- MnSiAs₂O₆ (P1̄, #2): r2SCAN+U mean atomic volume 15 Å³/atom
- NaSr₃SiS₃ (P4̄2m, #111): r2SCAN meta-GGA mean atomic volume 27 Å³/atom
- SrCaInTaO₆ (Pc, #7): r2SCAN meta-GGA mean atomic volume 13 Å³/atom
- Rh₂Ir₂Si₃As (P2₁/c, #14): r2SCAN meta-GGA mean atomic volume 15 Å³/atom
- Mn₃SnBi (Pnma, #62): r2SCAN+rVV10 mean atomic volume 20 Å³/atom
- Sr5Mg24Ge18 (Cmmm): DFT-LDA mean atomic volume 22 Å³/atom
- Zn₂Sb(BO₃)₃ (C2/c, #15): r2SCAN+rVV10 mean atomic volume 9 Å³/atom
- RhTe2 (Pa-3): r2SCAN+rVV10 mean atomic volume 23 Å³/atom [experimental value: volume = 22.27 Å³/atom (diffraction)]